With bond-order (force field), we obtain for ordered Cd₀.₅Zn₀.₅Te in Pmn2₁, No. 31 (ε_biax = +2% in the (001) plane) a volume of 31.4 Å³ per atom.
With GGA-PBEsol, we obtain for C15 ZrCr₂ in Fd-3m, No. 227 a volume of 14.6 Å³ per atom. In the lab, ZrCr2 (Fd-3m) shows a volume of 15.65 Å³/atom (diffraction).
With PET-OMat-S (machine-learned potential), we obtain for CaHfPt10 in P6/mmm a formation energy of -0.45 eV per atom.
Calculations on ZrMoN2 in P-6m2 with r²SCAN yield a density of states within about 0.2 eV of the Fermi level of 0.382 states/eV per atom and a mean Fermi velocity of 4.454 10⁵ m/s.
With GGA-PBEsol, we obtain for LiCuHBr in P3m1 (remark: without LO-TO splitting) a highest zone-center phonon frequency of 938 cm⁻¹.
Calculations on NbWO₅ in I4mm, No. 107 with GGA-PBEsol yield a lattice constant a of 5.226 Å, a lattice constant c of 9.305 Å, a density of 4.663 g/cm³ and a mean distance to the nearest neighbour of 1.866 Å.
Calculations on ordered Hf₀.₅Ti₀.₅Si₀.₅Ge₀.₅ in Pmm2, No. 25 with PET-OMAD-S (machine-learned potential) yield a volume of 16.4 Å³ per atom.
With PBE0@PBE, we obtain for In2AlGaSe6 in P1 (on the lattice of In2AlGaS6) a theoretical smallest direct gap of 2.212 eV.
With GGA-PBEsol, we obtain for fluorite-type PbF₂ (ε_biax = +2.4% in the (001) plane) a mean electron effective mass of 0.71 electron masses.
With HSE06@PBE, we obtain for LiGaAsCl in I2₁2₁2₁, No. 24 (ε_biax = -2% in the (010) plane) a theoretical smallest direct gap of 1.876 eV.
With MACE-MPA-0 (machine-learned potential), we obtain for SrSn₃ in Pm-3m, No. 221 (same cell size and shape as SrPb₃) a longitudinal speed of sound in a polycrystal of 2.766 km/s, a transverse speed of sound in a polycrystal of 1.603 km/s and an elastic Debye temperature of 166.7 K.
Calculations on Ti2Fe4SnC in R-3m with PET-OMat-S (machine-learned potential) yield a bulk modulus of 147 GPa.
With GW (G0W0 from LDA), we obtain for LiF in Fm-3m, No. 225 (+1.6% uniaxial strain parallel to [001]) a theoretical band gap of 13.96 eV. In the lab, unstrained LiF (Fm-3m) shows an optical gap of 12.61 eV (at an unstated temperature).
Calculations on CsCl-type CoFe with GGA-PBE yield a formation energy of -0.06 eV per atom.
With GGA-PBEsol, we obtain for ZrSiO₄ in I4₁/a, No. 88 (same cell size and shape as ZrGeO₄) a theoretical smallest direct gap of 4.031 eV.
With rev-vdW-DF2, we obtain for NaSbS2 in R-3m a lowest optical phonon at the zone centre (negative if imaginary) of 71.00 cm⁻¹.